Simulation summary

AgBiP2Se6 (R-3, No. 148) | rVV10 | volume per atom 26 Å³/atom [lab value: volume 25.30 Å³/atom (293 K, diffraction)]